Within PBEsol, orthorhombic MgZnSiO₄ [No. 74] (uniaxial [001] strain of +1.2%) is found to have a distance from O to its farthest first-shell neighbor of 1.675 Å and a mean transverse normal strain of -0.364 %.
Within PBEsol, B1 CdSe (uniaxial [111] strain of +2.4%) is found to have a volume per atom of 22.7 Å³/atom. Experiment gives unstrained CdSe (P63mc) a volume of 28.05 Å³/atom (diffraction).
Within PBE, cubic LiI [No. 225] (remark: without LO-TO splitting) is found to have a top zone-centre optical mode of 122 1/cm. Measurements on LiI (Fm-3m) find a highest zone-centre phonon of 144 cm⁻¹ (film, far-infrared transmission).
Within PBEsol, monoclinic Al₈As₇Sb [No. 6] (remark: doubtful) is found to have a conduction-band effective mass of 0.15 m_0.
Within PBEsol, trigonal HfSi₃O₈ [No. 156] is found to have a volume per atom of 20.0 Å³/atom.
monoclinic Hf₆ZrN₇ [No. 12] (+0.8% equibiaxial strain in (001)) was studied in r2SCAN, where its density of states within about 0.4 eV of the Fermi energy equals 0.306 states/eV per atom, its energy difference ΔE with respect to the unstrained lattice equals 2.372 meV per atom and its mean in-plane stress σ∥ (positive = tensile) equals 4.318 GPa.
hexagonal ScNi₆AsP₃ [No. 187] was studied in rev-vdW-DF2, where its density of states within about 0.4 eV of the Fermi energy equals 0.548 states/eV per atom.
Within GFN1-xTB (tight binding), 4H-SiC (+1.5% equibiaxial strain in (0001)) is found to have a volume per atom of 11.6 Å³/atom. Experiment gives unstrained SiC (R3m) a volume of 10.35 Å³/atom (diffraction).